crystal	observed	method	atomic volume [Å³/atom]
β-gallium nitride	GaN (P63mc): volume 11.52 Å³/atom (diffraction)	SCAN+rVV10	11.3